Calculated properties

rhombohedral Ba2CoSbO6 in R-3m, No. 166 by DFT (r2SCAN) → crystal density 6.64 g cm⁻³, E_coh per atom 5.06 eV per atom, Fermi-level density of states 0.172 per eV per atom
tetragonal Li2SrCa2 in P42/mnm, No. 136 by DFT (PBE) → formation energy 0.00 eV per atom
orthorhombic Na2PtAs2 in Cmcm, No. 63 by DFT (PBE) → mean atomic volume 23.1 Å^3/atom
Co9Ga8Ge2 in R-3m by DFT (r2SCAN) → mean atomic volume 12.1 Å^3/atom
Cs2SnO3 in Cmc21 by r²SCAN+rVV10 → magnetic moment per atom 0.00 Bohr magnetons per atom
tetragonal Ba2CuAlS4 in I-4, No. 82 by DFT (r2SCAN) → ε∞ (r2SCAN) 5.57
B3 CaO, nonmagnetic calculation by DFT (r2SCAN) → mean atomic volume 17.7 Å^3/atom; vs lab value: CaO (Fm-3m): volume = 13.92 Å³/atom (300 K, diffraction)
orthorhombic CaCoIr in Imma, No. 74 by DFT (r2SCAN) → crystal density 9.54 g cm⁻³, decomposition energy (negative if stable) 36 meV atom⁻¹, E_coh per atom 4.91 eV per atom, Fermi-level density of states 0.57 per eV per atom
cubic KSrAlH6 in F-43m, No. 216 by DFT (r2SCAN) → mean atomic volume 12.4 Å^3/atom
BaZn2Sb2 in Pnma by DFT (PBE) → mean atomic volume 28.5 Å^3/atom
orthorhombic PdGeS in Pmn21, No. 31 by r²SCAN+rVV10 → G-modulus 54 GPa, E-modulus 141 GPa
hexagonal MgCuAs in P63mc, No. 186 by DFT (r2SCAN) → crystal density 5.16 g cm⁻³, E_coh per atom 3.20 eV per atom